Relaxed structures from a DFT study of interstitial Co in Y3Al5O12 (Ia-3d)

They can include metastable forms and reference structures, such as a clean host or a free molecule. Learned potentials proposed many of the starting structures, and made any amorphous part.

A periodic cell (Al20CoO48Y12, charge +3, net moment 2 μB), relaxed in DD-RSH-CAM with forces of up to 0.13 eV/Å left:
81
Lattice="6.0052 6.0052 -6.0052 6.0052 6.0052 6.0052 6.0052 -6.0052 -6.0052" pbc="T T T"
O 11.621 0.702 -10.14
Al 10.893 -0.871 -9.729
O 13.307 2.405 -8.654
O 10.858 3.165 -8.608
Co 11.005 1.249 -8.375
O 9.186 1.28 -8.312
Al 12.226 3.113 -7.491
O 8.354 3.422 -7.197
O 7.772 -0.387 -6.556
O 11.535 1.723 -6.577
O 6.607 -4.172 -6.379
O 12.632 4.27 -6.335
Y 14.906 4.511 -6.061
Al 9.047 -1.481 -6.046
Y 8.886 1.513 -5.969
Al 9.02 4.529 -6.012
O 6.595 1.794 -5.671
O 10.251 -0.307 -5.478
O 7.808 5.695 -5.408
O 13.793 6.407 -5.431
O 5.438 4.353 -5.27
O 8.463 -2.617 -4.811
O 14.361 2.598 -4.836
O 9.624 3.357 -4.821
Y 6.102 -2.909 -4.571
Al 6.118 2.906 -4.465
Y 12.001 3.023 -4.481
O 6.321 -0.619 -4.175
O 12.38 0.579 -4.2
O 11.675 5.408 -4.23
O 15.259 4.713 -3.716
O 8.611 1.216 -3.607
O 9.444 7.23 -3.593
O 4.823 2.477 -3.364
O 13.163 8.475 -3.376
O 7.248 3.617 -3.335
Al 7.493 0.003 -3.004
Y 10.488 0.012 -3.007
Y 4.482 0.144 -3.047
Al 9.05 2.998 -2.993
Al 14.929 2.981 -3.014
Y 7.684 6.003 -3.019
Al 10.58 6.012 -3.013
Y 13.557 5.993 -3.008
O 10.804 2.382 -2.652
O 13.186 3.597 -2.661
O 8.617 -1.206 -2.407
O 2.617 1.233 -2.421
O 9.44 4.794 -2.431
O 5.526 5.477 -2.06
O 6.355 0.62 -1.807
O 11.687 6.614 -1.799
Y 6.083 2.904 -1.473
Al 11.992 3.015 -1.521
Y 12.013 8.998 -1.543
O 3.598 3.379 -1.254
O 8.458 2.635 -1.212
O 9.649 8.678 -1.196
O 4.231 -0.366 -0.634
O 7.802 6.33 -0.629
O 10.25 0.338 -0.532
O 11.403 4.221 -0.385
Al 12.08 0.097 -0.091
Al 5.998 0.041 0.025
Y 3.049 1.534 -0.015
Al 9.033 1.509 0.027
Y 9.056 4.49 -0.003
Al 11.997 5.989 -0.039
Al 9.013 7.501 -0.027
Al 6.063 5.978 0.099
O 6.57 4.218 0.31
O 5.396 1.805 0.367
O 10.23 6.387 0.582
O 9.572 2.663 1.236
Al 5.969 3.035 1.483
O 8.704 4.811 2.462
O 4.793 3.654 2.629
Al 3.063 3.023 2.973
Al 8.892 3.025 3
Al 7.513 5.994 3.022
O 6.358 5.404 4.233

A periodic cell (Al20CoO48Y12, charge +3, net moment 4 μB), relaxed in DD-RSH-CAM with forces of up to 0.16 eV/Å left:
81
Lattice="6.0052 6.0052 -6.0052 6.0052 6.0052 6.0052 6.0052 -6.0052 -6.0052" pbc="T T T"
O 11.609 0.662 -10.16
Al 10.924 -0.938 -9.741
O 13.278 2.392 -8.656
O 10.86 3.272 -8.629
Co 10.911 1.194 -8.391
O 9.185 1.3 -8.303
Al 12.195 3.12 -7.498
O 8.367 3.419 -7.2
O 7.779 -0.387 -6.571
O 11.52 1.715 -6.59
O 6.606 -4.166 -6.373
O 12.629 4.267 -6.333
Y 14.898 4.507 -6.062
Al 9.05 -1.479 -6.049
Al 9.025 4.53 -6.011
Y 8.885 1.51 -5.933
O 6.607 1.78 -5.68
O 10.256 -0.306 -5.485
O 7.814 5.693 -5.405
O 13.791 6.406 -5.423
O 5.446 4.316 -5.291
O 8.46 -2.61 -4.81
O 14.365 2.601 -4.83
O 9.635 3.359 -4.819
Y 6.104 -2.893 -4.563
Al 6.129 2.877 -4.468
Y 11.999 3.018 -4.489
O 6.334 -0.6 -4.189
O 12.371 0.597 -4.194
O 11.674 5.412 -4.229
O 15.272 4.72 -3.712
O 8.622 1.207 -3.606
O 9.441 7.234 -3.592
O 4.829 2.482 -3.366
O 7.273 3.581 -3.356
O 13.173 8.484 -3.367
Al 7.493 0.002 -2.999
Y 10.489 0.007 -2.993
Y 4.489 0.118 -3.035
Al 9.054 2.998 -2.988
Al 14.933 2.983 -3.01
Y 7.676 5.996 -3.022
Al 10.576 6.016 -3.013
Y 13.539 5.982 -3.017
O 13.185 3.601 -2.665
O 10.805 2.385 -2.647
O 8.612 -1.212 -2.403
O 2.623 1.236 -2.418
O 9.438 4.798 -2.428
O 5.59 5.381 -2.088
O 6.358 0.622 -1.805
O 11.684 6.615 -1.802
Y 6.076 2.949 -1.474
Al 11.994 3.019 -1.519
Y 12.012 9.004 -1.532
O 3.591 3.375 -1.253
O 8.463 2.637 -1.207
O 9.642 8.675 -1.2
O 4.231 -0.355 -0.625
O 7.801 6.338 -0.621
O 10.248 0.334 -0.534
O 11.403 4.224 -0.383
Al 12.08 0.104 -0.077
Al 5.996 0.048 0.021
Y 3.05 1.537 -0.013
Al 9.033 1.507 0.032
Y 9.05 4.496 -0.005
Al 12.001 5.989 -0.045
Al 9.015 7.503 -0.022
Al 6.073 5.984 0.109
O 6.581 4.227 0.332
O 5.401 1.816 0.365
O 10.234 6.388 0.582
O 9.568 2.664 1.243
Al 5.973 3.038 1.491
O 8.682 4.835 2.447
O 4.789 3.652 2.637
Al 3.052 3.017 2.974
Al 8.893 3.081 2.988
Al 7.503 6.014 3.028
O 6.358 5.412 4.241

A periodic cell (Al20CoO48Y12, charge +4, net moment 3 μB), relaxed in DD-RSH-CAM:
81
Lattice="6.0052 6.0052 -6.0052 6.0052 6.0052 6.0052 6.0052 -6.0052 -6.0052" pbc="T T T"
O 11.571 0.469 -9.964
O 13.29 2.39 -8.678
O 10.853 3.277 -8.624
Co 10.83 1.203 -8.368
O 9.129 1.32 -8.273
Al 12.204 3.092 -7.506
O 8.354 3.436 -7.195
O 7.778 -0.384 -6.565
O 11.52 1.695 -6.604
O 12.611 4.262 -6.351
O 6.563 -4.205 -6.312
Y 14.866 4.515 -6.085
Al 9.05 -1.471 -6.05
Al 9.035 4.532 -6.01
Y 8.886 1.513 -5.923
O 6.627 1.762 -5.681
O 10.272 -0.299 -5.502
O 13.771 6.42 -5.462
O 5.513 4.313 -5.386
O 7.82 5.699 -5.407
O 8.468 -2.605 -4.812
O 14.353 2.605 -4.825
O 9.652 3.363 -4.82
Y 6.134 -2.85 -4.546
Al 6.253 2.92 -4.514
Y 11.986 3.047 -4.473
O 6.335 -0.608 -4.185
O 12.379 0.631 -4.178
O 11.672 5.417 -4.229
O 15.182 4.742 -3.745
Al 4.855 4.76 -3.736
O 8.618 1.22 -3.607
O 9.452 7.235 -3.604
O 4.887 2.834 -3.402
O 7.336 3.621 -3.355
O 13.157 8.489 -3.387
Y 4.484 0.024 -3.015
Al 7.496 0.012 -3.01
Y 10.486 0.01 -2.993
Al 9.082 3.006 -2.977
Al 14.866 3.007 -3.003
Y 7.716 6.007 -3.023
Al 10.582 6.023 -3.007
Y 13.515 6.004 -3.024
O 10.797 2.368 -2.631
O 13.152 3.58 -2.631
O 8.606 -1.2 -2.407
O 2.677 1.243 -2.446
O 9.462 4.802 -2.408
O 5.527 5.378 -2.147
O 6.334 0.647 -1.843
O 11.68 6.624 -1.794
Y 6.149 2.887 -1.468
Al 11.969 2.99 -1.484
Y 11.989 8.99 -1.545
O 3.583 3.399 -1.269
O 8.477 2.634 -1.197
O 9.63 8.673 -1.203
O 4.236 -0.357 -0.635
O 7.805 6.335 -0.61
O 10.265 0.318 -0.504
O 11.4 4.225 -0.368
Al 5.988 0.046 0.022
Y 3.064 1.545 -0.012
Al 9.049 1.499 0.044
Y 9.07 4.497 -0.004
Al 12.007 5.992 -0.044
Al 9.019 7.509 -0.009
Al 6.101 6.021 0.169
O 6.562 4.242 0.299
O 5.395 1.818 0.357
O 10.241 6.405 0.62
O 9.588 2.642 1.266
Al 5.957 3.052 1.477
O 8.674 4.826 2.432
O 4.785 3.666 2.63
Al 3.059 3.022 2.974
Al 8.861 3.083 2.992
Al 7.523 6.033 3.012
O 6.377 5.412 4.197
Al 6.097 6.025 5.869

A periodic cell (Al20CoO48Y12, charge +5, net moment 4 μB), relaxed in DD-RSH-CAM with forces of up to 0.17 eV/Å left:
81
Lattice="6.0052 6.0052 -6.0052 6.0052 6.0052 6.0052 6.0052 -6.0052 -6.0052" pbc="T T T"
O 11.524 0.825 -10.044
Al 10.86 -0.766 -9.597
O 13.046 2.201 -8.535
O 9.474 1.401 -8.394
Co 11.317 1.512 -8.32
Al 12.592 3.791 -7.87
O 8.516 3.291 -7.263
O 7.789 -0.326 -6.628
O 11.393 1.622 -6.481
O 6.572 -4.214 -6.399
O 12.631 4.246 -6.244
Al 9.022 -1.476 -6.076
Al 9.068 4.493 -6.032
Y 14.927 4.512 -5.929
Al 11.985 6.047 -5.94
Y 8.797 1.508 -5.809
O 6.569 1.872 -5.678
O 10.252 -0.274 -5.523
O 7.79 5.629 -5.448
O 13.806 6.416 -5.398
O 5.4 4.46 -5.165
O 8.437 -2.611 -4.798
O 14.395 2.607 -4.808
O 9.618 3.342 -4.8
Y 6.048 -2.881 -4.665
Y 12.008 3.026 -4.499
Al 6.063 2.961 -4.447
O 6.345 -0.514 -4.3
O 12.354 0.565 -4.207
O 11.67 5.427 -4.185
O 8.669 1.148 -3.579
O 15.242 4.777 -3.631
O 9.39 7.229 -3.583
O 7.291 3.533 -3.352
O 13.201 8.456 -3.358
O 4.802 2.474 -3.348
Y 4.473 0.101 -3.075
Al 7.438 0.06 -3.073
Y 7.656 5.897 -3.057
Y 10.55 0.033 -3.015
Al 9.064 2.999 -2.965
Al 14.937 2.974 -2.987
Al 10.547 6.024 -2.996
Y 13.498 5.997 -3.01
O 5.009 -2.359 -2.666
O 10.804 2.355 -2.665
O 13.182 3.595 -2.673
O 8.163 -1.435 -2.408
O 2.612 1.222 -2.403
O 9.437 4.789 -2.417
O 5.657 5.38 -2.013
O 6.34 0.54 -1.809
O 11.661 6.665 -1.808
Al 11.992 2.996 -1.551
Y 12.009 8.986 -1.554
Y 6.066 2.915 -1.483
O 8.462 2.619 -1.216
O 3.581 3.366 -1.24
O 9.597 8.717 -1.23
O 4.232 -0.349 -0.589
O 10.228 0.305 -0.601
O 7.771 6.337 -0.604
O 11.414 4.232 -0.441
Y 9.053 4.511 -0.057
Al 11.96 6.023 -0.067
Y 3.033 1.508 -0.042
Al 9.041 1.507 0.014
Al 8.982 7.516 -0.043
Al 6.1 5.868 0.077
O 6.605 4.17 0.337
O 5.395 1.794 0.378
O 10.212 6.402 0.535
O 9.6 2.686 1.226
Al 5.99 3.003 1.489
O 8.659 4.851 2.39
O 4.779 3.672 2.616
Al 3.121 2.967 2.925
Al 8.918 3.154 2.894
Al 7.507 6.019 3.004
O 6.381 5.347 4.214
Al 6.073 6.053 5.869

A periodic cell (Al20CoO48Y12, charge +5, net moment 6 μB), relaxed in DD-RSH-CAM with forces of up to 0.13 eV/Å left:
81
Lattice="6.0052 6.0052 -6.0052 6.0052 6.0052 6.0052 6.0052 -6.0052 -6.0052" pbc="T T T"
O 11.608 0.79 -10.234
Al 10.873 -0.72 -9.693
O 13.228 2.229 -8.618
O 9.365 1.46 -8.378
Co 11.299 1.511 -8.309
Al 12.687 3.739 -7.881
O 8.488 3.293 -7.272
O 7.793 -0.336 -6.608
O 6.606 -4.192 -6.446
O 11.383 1.564 -6.376
O 12.643 4.228 -6.264
Al 9.036 -1.475 -6.073
Al 9.065 4.492 -6.044
Al 11.986 6.036 -5.952
Y 14.93 4.512 -5.932
Y 8.811 1.507 -5.822
O 6.57 1.85 -5.664
O 10.261 -0.274 -5.496
O 7.813 5.635 -5.452
O 13.789 6.412 -5.403
O 5.384 4.41 -5.21
O 8.443 -2.618 -4.821
O 14.4 2.611 -4.792
O 9.599 3.351 -4.804
Y 6.096 -2.907 -4.69
Y 12.004 3.028 -4.501
Al 6.059 2.95 -4.445
O 6.326 -0.553 -4.265
O 11.674 5.404 -4.198
O 12.365 0.552 -4.138
O 8.654 1.168 -3.579
O 15.261 4.795 -3.644
O 9.438 7.209 -3.616
O 13.133 8.469 -3.369
O 4.803 2.45 -3.345
O 7.256 3.571 -3.334
Y 4.462 0.129 -3.074
Al 7.436 0.068 -3.068
Y 7.681 5.926 -3.102
Al 9.075 8.931 -3.073
Y 10.532 0.034 -2.965
Al 9.055 3.01 -2.971
Al 14.948 2.986 -2.989
Al 10.563 6.007 -2.999
Y 13.499 5.995 -3.006
O 10.798 2.375 -2.669
O 13.195 3.618 -2.677
O 5.086 -2.574 -2.618
O 8.204 -1.391 -2.393
O 2.621 1.232 -2.389
O 9.432 4.793 -2.413
O 5.608 5.595 -2.091
O 6.336 0.566 -1.811
O 11.665 6.647 -1.801
Al 11.996 3.015 -1.567
Y 6.065 2.887 -1.472
Y 11.959 8.988 -1.536
O 3.616 3.392 -1.251
O 8.447 2.629 -1.222
O 9.6 8.705 -1.21
O 4.243 -0.375 -0.625
O 10.207 0.317 -0.604
O 7.77 6.341 -0.567
O 11.408 4.229 -0.435
Al 12.069 0.091 -0.079
Y 3.048 1.508 -0.057
Y 9.055 4.511 -0.059
Al 11.967 6.012 -0.059
Al 9.017 1.509 0.007
Al 8.989 7.514 -0.019
Al 6.127 5.903 0.174
O 6.566 4.177 0.329
O 5.38 1.785 0.37
O 10.218 6.393 0.55
O 9.562 2.682 1.227
Al 5.925 3.015 1.487
O 8.666 4.845 2.429
O 4.735 3.678 2.63
Al 8.819 3.119 2.867
Al 7.509 6.008 3.071
O 6.367 5.344 4.261

A periodic cell (Al20CoO48Y12, charge +5, net moment 6 μB), relaxed in HSE06:
81
Lattice="6.0052 6.0052 -6.0052 6.0052 6.0052 6.0052 6.0052 -6.0052 -6.0052" pbc="T T T"
O 11.622 0.772 -10.205
Al 10.872 -0.729 -9.665
O 13.197 2.245 -8.631
O 9.339 1.493 -8.3
Co 11.215 1.509 -8.227
Al 12.657 3.747 -7.88
O 8.461 3.343 -7.285
O 7.794 -0.334 -6.627
O 6.617 -4.205 -6.438
O 11.304 1.535 -6.353
O 12.643 4.234 -6.257
Al 9.007 -1.493 -6.094
Al 9.087 4.513 -6.011
Al 11.994 6.044 -5.95
Y 8.847 1.507 -5.856
Y 14.934 4.511 -5.936
O 6.599 1.846 -5.674
O 10.275 -0.317 -5.474
O 7.816 5.628 -5.429
O 13.796 6.417 -5.391
O 5.369 4.4 -5.231
O 8.422 -2.61 -4.825
O 14.388 2.605 -4.798
O 9.619 3.349 -4.804
Y 6.055 -2.939 -4.674
Al 6.064 2.944 -4.454
Y 12.015 3.002 -4.511
O 6.334 -0.57 -4.266
O 12.366 0.563 -4.152
O 11.675 5.401 -4.203
O 8.664 1.173 -3.607
O 15.255 4.788 -3.646
O 9.429 7.222 -3.627
O 4.8 2.436 -3.355
O 13.147 8.459 -3.37
O 7.256 3.59 -3.342
Y 4.47 0.114 -3.069
Al 7.446 0.073 -3.072
Y 7.666 5.957 -3.063
Al 9.053 3.01 -2.975
Al 14.948 2.978 -2.997
Al 10.561 6.011 -3.005
Y 13.511 6.022 -3.015
Y 10.533 0.041 -2.949
O 10.798 2.362 -2.666
O 13.2 3.622 -2.676
O 5.032 -2.519 -2.613
O 8.222 -1.383 -2.377
O 2.621 1.224 -2.38
O 9.432 4.794 -2.407
O 5.602 5.541 -2.039
O 6.347 0.579 -1.808
O 11.662 6.66 -1.801
Al 12.002 3.011 -1.564
Y 6.06 2.9 -1.479
Y 11.941 8.981 -1.537
O 3.632 3.381 -1.257
O 8.438 2.623 -1.228
O 9.616 8.71 -1.223
O 4.249 -0.363 -0.639
O 10.22 0.311 -0.622
O 7.782 6.35 -0.607
O 11.403 4.228 -0.435
Al 12.075 0.073 -0.068
Y 3.042 1.51 -0.051
Y 9.062 4.511 -0.065
Al 11.972 6.011 -0.056
Al 9.027 1.504 -0.003
Al 8.999 7.518 -0.029
Al 6.144 5.91 0.141
O 6.604 4.181 0.326
O 5.371 1.793 0.371
O 10.224 6.399 0.559
O 9.603 2.671 1.215
Al 5.937 3.025 1.484
O 8.67 4.841 2.391
O 4.732 3.706 2.613
Al 8.853 3.111 2.849
Al 3.058 2.944 2.926
Al 7.512 5.998 3.058
O 6.385 5.315 4.264

A periodic cell (Al20CoO48Y12, charge +4, net moment 5 μB), relaxed in HSE06 with forces of up to 0.18 eV/Å left:
81
Lattice="6.0052 6.0052 -6.0052 6.0052 6.0052 6.0052 6.0052 -6.0052 -6.0052" pbc="T T T"
O 11.592 0.649 -10.144
Al 10.943 -0.983 -9.716
O 13.258 2.389 -8.655
O 10.81 3.341 -8.626
Co 10.863 1.179 -8.383
O 9.143 1.423 -8.195
Al 12.159 3.117 -7.5
O 8.29 3.618 -7.265
O 7.793 -0.398 -6.598
O 11.47 1.709 -6.568
O 6.611 -4.196 -6.382
O 12.631 4.26 -6.334
Al 9.041 -1.511 -6.052
Y 14.896 4.506 -6.056
Al 9.065 4.607 -5.926
Y 8.93 1.415 -5.845
O 6.669 1.784 -5.705
O 10.247 -0.342 -5.449
O 7.814 5.707 -5.35
O 13.801 6.407 -5.418
O 5.444 4.308 -5.324
O 9.629 3.333 -4.869
O 8.43 -2.622 -4.81
O 14.358 2.608 -4.818
Y 6.086 -2.916 -4.562
Al 6.155 2.874 -4.486
Y 12.022 3.014 -4.487
O 6.352 -0.607 -4.204
O 12.361 0.601 -4.187
O 11.673 5.399 -4.228
O 15.269 4.75 -3.698
O 8.636 1.199 -3.598
O 9.437 7.244 -3.598
O 4.832 2.514 -3.384
O 7.278 3.604 -3.362
O 13.174 8.477 -3.367
Al 7.497 -0.01 -2.992
Y 10.499 -0.006 -2.969
Y 4.503 0.117 -3.045
Al 9.043 2.999 -2.972
Al 14.937 2.988 -3.005
Y 7.654 6.033 -2.989
Al 10.567 6.016 -3.018
Y 13.539 5.999 -3.021
O 10.798 2.377 -2.659
O 13.191 3.613 -2.656
O 8.617 -1.219 -2.388
O 2.636 1.233 -2.41
O 9.429 4.797 -2.429
O 5.569 5.376 -2.037
O 6.36 0.633 -1.807
O 11.679 6.62 -1.801
Y 6.075 2.941 -1.471
Al 11.993 3.008 -1.522
Y 11.904 8.931 -1.542
O 3.624 3.369 -1.259
O 8.452 2.633 -1.216
O 9.638 8.668 -1.199
O 4.245 -0.34 -0.634
O 10.271 0.316 -0.585
O 7.798 6.347 -0.625
O 11.396 4.218 -0.385
Al 0.078 0.068 -0.058
Al 6.008 0.051 0.016
Y 3.05 1.546 -0.017
Al 9.046 1.492 -0.001
Y 9.061 4.502 -0.038
Al 12.014 5.975 -0.04
Al 9.014 7.503 -0.008
Al 6.07 5.976 0.099
O 6.604 4.228 0.328
O 5.392 1.812 0.37
O 10.253 6.402 0.59
O 9.606 2.641 1.216
Al 5.971 3.045 1.484
O 8.69 4.84 2.378
O 4.779 3.667 2.631
Al 8.906 3.095 2.868
Al 3.03 3.022 2.97
Al 7.526 6.017 3.001
O 6.468 5.311 4.268

A periodic cell (Al20CoO48Y12, charge -1), relaxed in HSE06 with forces of up to 0.12 eV/Å left:
81
Lattice="6.0052 6.0052 -6.0052 6.0052 6.0052 6.0052 6.0052 -6.0052 -6.0052" pbc="T T T"
O 11.543 0.21 -10.271
Co 11.007 1.893 -9.628
Al 10.476 -0.105 -8.851
O 13.482 2.583 -8.565
O 9.231 1.114 -8.256
Al 12 2.826 -7.612
O 8.386 3.389 -7.205
O 7.777 -0.44 -6.543
O 12.562 4.149 -6.424
O 6.67 -4.171 -6.337
O 11.378 1.761 -6.308
Al 9.097 -1.489 -6.037
Y 8.997 1.497 -5.982
Al 9 4.518 -5.997
Y 15.039 4.495 -6.007
Al 12.01 5.944 -6.021
O 6.612 1.788 -5.655
O 10.239 -0.352 -5.368
O 7.81 5.673 -5.416
O 13.79 6.31 -5.412
O 8.637 -2.619 -4.785
O 14.409 2.639 -4.804
O 9.6 3.388 -4.793
Y 6.429 -2.688 -4.562
Al 5.997 3.006 -4.514
Y 11.995 3.012 -4.538
O 6.399 -0.463 -4.191
O 12.391 0.619 -4.194
O 11.616 5.374 -4.22
O 8.657 1.25 -3.606
O 15.337 4.748 -3.556
O 9.418 7.23 -3.62
O 4.793 2.383 -3.378
O 7.201 3.588 -3.383
O 13.197 8.371 -3.338
Y 4.502 -0.006 -2.995
Al 7.545 0.062 -2.955
Y 10.528 0.062 -2.982
Al 8.979 3.048 -3.012
Al 10.474 5.977 -3.001
Y 13.486 5.96 -2.991
Y 7.381 6.217 -2.991
Al 9.157 9.036 -2.968
O 4.746 -2.374 -2.671
O 10.784 2.422 -2.628
O 13.2 3.58 -2.633
O 8.713 -1.136 -2.381
O 2.655 1.217 -2.394
O 9.319 4.811 -2.373
O 6.37 0.597 -1.768
O 11.632 6.582 -1.795
O 5.633 5.269 -1.686
Y 6.034 2.997 -1.506
Al 11.991 3.001 -1.481
Y 12.027 8.998 -1.492
O 8.386 2.615 -1.231
O 3.624 3.352 -1.229
O 9.713 8.631 -1.18
O 4.213 -0.368 -0.616
O 10.223 0.396 -0.609
O 7.777 6.398 -0.593
O 11.379 4.242 -0.37
Y 3.057 1.492 0.003
Al 8.967 1.481 -0.005
Y 8.998 4.494 -0.015
Al 6.01 5.992 0.042
Al 11.993 6.036 -0.014
Al 9.014 7.511 -0.004
O 11.4 10.17 0.306
O 5.425 1.776 0.37
O 6.641 4.202 0.403
O 10.209 6.366 0.613
O 9.394 2.64 1.221
Al 6.025 2.985 1.508
O 8.613 4.817 2.423
O 4.863 3.64 2.664
Al 8.904 3.05 3.018
Al 7.507 6.033 3.023
Al 8.995 8.992 3.004
O 6.377 5.442 4.231
Al 6.011 5.998 5.998

A periodic cell (Al20CoO48Y12, charge +2, net moment 3 μB), relaxed in HSE06 with forces of up to 0.12 eV/Å left:
81
Lattice="6.0052 6.0052 -6.0052 6.0052 6.0052 6.0052 6.0052 -6.0052 -6.0052" pbc="T T T"
O 11.854 0.696 -10.34
O 13.235 2.409 -8.618
O 9.37 0.962 -8.269
Al 10.094 -0.682 -8.069
Al 11.98 2.957 -7.519
O 9.595 -2.306 -7.298
O 8.41 3.335 -7.229
O 7.727 -0.377 -6.574
O 6.674 -4.189 -6.457
O 11.415 1.752 -6.364
O 12.579 4.204 -6.397
Y 14.957 4.466 -6.099
Y 8.944 1.52 -5.954
Al 9.041 4.492 -6.046
Al 8.89 -1.476 -5.865
O 6.563 1.796 -5.638
O 10.194 -0.364 -5.475
O 7.853 5.636 -5.471
O 13.775 6.361 -5.408
O 8.387 -2.693 -4.776
O 14.398 2.637 -4.833
O 9.625 3.37 -4.82
Y 6.081 -3.002 -4.517
Al 5.97 3.035 -4.513
Y 11.973 2.995 -4.534
O 6.379 -0.622 -4.208
O 12.379 0.598 -4.21
O 11.59 5.411 -4.24
Co 16.022 6.605 -4.225
O 8.648 1.202 -3.62
O 15.368 4.809 -3.618
O 9.342 7.21 -3.63
O 7.22 3.604 -3.415
O 4.772 2.444 -3.335
O 13.221 8.367 -3.344
Al 9.007 3.034 -3.052
Al 14.954 2.951 -3.09
Y 4.525 -0.003 -3.01
Al 7.514 -0.008 -3.011
Y 10.52 0.006 -3.017
Y 7.453 6.008 -3.009
Al 10.45 5.998 -3.017
Y 13.369 5.995 -2.991
Al 9.012 8.969 -2.989
O 4.758 -2.483 -2.677
O 10.777 2.391 -2.652
O 13.201 3.618 -2.685
O 8.664 -1.21 -2.407
O 2.655 1.238 -2.4
O 9.345 4.786 -2.406
O 6.402 0.608 -1.792
O 11.585 6.589 -1.79
O 5.756 5.3 -1.716
Y 6.108 2.958 -1.506
Al 11.99 3.016 -1.53
Y 11.982 9.007 -1.495
O 8.371 2.682 -1.272
O 9.626 8.623 -1.221
O 4.224 -0.37 -0.667
O 7.826 6.348 -0.591
O 10.196 0.388 -0.536
O 11.363 4.189 -0.351
Al 0.097 0.007 -0.061
Al 8.883 1.504 -0.147
Al 5.97 -0.022 -0.022
Y 2.996 1.473 -0.007
Y 9.013 4.51 -0.007
Al 6.076 5.996 0.041
Al 11.965 6.009 0.013
Al 9.021 7.492 -0.011
O 5.365 1.803 0.329
O 11.396 10.25 0.341
O 6.657 4.184 0.41
O 10.213 6.365 0.635
O 9.531 2.48 1.235
Al 5.998 2.979 1.507
O 8.653 4.796 2.4
O 4.783 3.599 2.627
Al 8.96 3.058 3.026
Al 7.519 6.016 3.002
O 6.369 5.403 4.191

A periodic cell (Al20CoO48Y12, charge +4, net moment 1 μB), relaxed in DD-RSH-CAM with forces of up to 0.23 eV/Å left:
81
Lattice="6.0052 6.0052 -6.0052 6.0052 6.0052 6.0052 6.0052 -6.0052 -6.0052" pbc="T T T"
O 11.556 0.743 -10.113
Al 10.882 -0.854 -9.72
O 13.284 2.378 -8.638
O 10.883 3.207 -8.633
Co 11.124 1.286 -8.365
O 9.176 1.334 -8.266
Al 12.228 3.165 -7.491
O 8.462 3.285 -7.267
O 7.775 -0.386 -6.559
O 11.511 1.746 -6.58
O 6.606 -4.196 -6.379
O 12.64 4.281 -6.309
Al 9.04 -1.499 -6.043
Al 9.05 4.488 -6.043
Y 14.908 4.514 -6.048
Y 8.882 1.46 -5.836
O 6.599 1.81 -5.669
O 10.251 -0.324 -5.47
O 7.806 5.639 -5.444
O 13.793 6.413 -5.42
O 5.43 4.381 -5.25
O 8.448 -2.632 -4.809
O 14.378 2.619 -4.818
O 9.617 3.35 -4.813
Y 6.123 -2.894 -4.576
Al 6.112 2.922 -4.464
Y 12 3.017 -4.472
O 6.331 -0.602 -4.182
O 12.368 0.598 -4.195
O 11.66 5.415 -4.221
O 15.249 4.773 -3.666
O 8.619 1.201 -3.582
O 9.423 7.217 -3.6
O 4.818 2.505 -3.361
O 13.168 8.484 -3.398
O 7.259 3.608 -3.336
Y 4.489 0.171 -3.065
Al 7.489 -0.008 -2.988
Y 10.486 -0.019 -2.988
Al 9.052 2.995 -2.974
Al 14.929 2.999 -2.994
Y 7.684 5.97 -3.036
Al 10.56 6.015 -3.007
Y 13.488 5.977 -3.026
O 13.176 3.607 -2.654
O 10.801 2.375 -2.65
O 8.597 -1.228 -2.392
O 2.615 1.245 -2.417
O 9.434 4.795 -2.418
O 5.555 5.498 -2.065
O 6.351 0.62 -1.803
O 11.675 6.621 -1.799
Y 11.994 8.958 -1.565
Y 6.086 2.9 -1.472
Al 11.985 3.004 -1.517
O 8.457 2.634 -1.212
O 3.601 3.373 -1.249
O 9.65 8.674 -1.195
O 4.235 -0.387 -0.653
O 10.256 0.331 -0.553
O 7.795 6.34 -0.613
O 11.409 4.218 -0.383
Al 5.995 0.043 0.021
Y 3.05 1.515 -0.024
Al 9.035 1.504 0.015
Y 9.063 4.505 -0.037
Al 11.997 5.989 -0.031
Al 9.009 7.51 -0.017
Al 6.073 5.977 0.117
O 6.566 4.22 0.306
O 5.388 1.797 0.361
O 10.235 6.396 0.577
O 9.564 2.669 1.224
Al 5.957 3.035 1.47
O 8.704 4.843 2.433
O 4.78 3.636 2.627
Al 8.894 3.098 2.888
Al 3.045 3.003 2.98
Al 7.515 6.016 3.009
O 6.386 5.363 4.216
Al 6.083 6.074 5.872
